Compound; Space group; Functional; Remark; Formation energy from the elements [eV atom⁻¹]; lab value
Co3AgCu2; P3m1; r2SCAN+rVV10; doubtful: it includes the strain energy of another functional's geometry; 0.22; -
SbGa4PAs4; R3m; r2SCAN-L; doubtful: it includes the strain energy of another functional's geometry; -0.22; -
LaPt3B; P4mm; TM; -; -0.83; -
W2Co8NiGa; P3m1; PBEsol; -; 0.01; -
Ag2HgSnS2Te2; Fmm2; LDA; doubtful: it includes the strain energy of another functional's geometry; -0.15; -
Ag2InGaO4; P-31m; MACE-MPA-0 (machine-learned potential); -; -1.26; -
CaScAu; P-62m; PET-OMat-S (machine-learned potential); doubtful: it relaxed to a cell whose proportions differ from the given one's by over 8%; -0.38; -
wurtzite InN; P63mc; r2SCAN; -; -0.10; formation enthalpy -17 kJ/mol, or -0.089 eV/atom (298 K, Barin thermochemical tables)
Ba2MgN6C6O6; R-3; SevenNet-l3i5 (machine-learned potential); -; -1.25; -
Ti5WC2; Pm; PBEsol; -; -0.42; -
CrV2WN4; P-6m2; SOGGA; -; -0.99; -
BaSCl; C2/m; LDA; -; -2.28; -
TaAs2; C2/m; PET-OMat-S+D3(BJ) (machine-learned potential); -; -0.47; -
C6H18Si2Te; C2/c; r2SCAN+D3(BJ); -; -0.25; -
Sc2O; I41/amd; MACE-MPA-0 (machine-learned potential); -; -2.06; -
HfSnPt3Se10; P3m1; rVV10; -; -0.52; -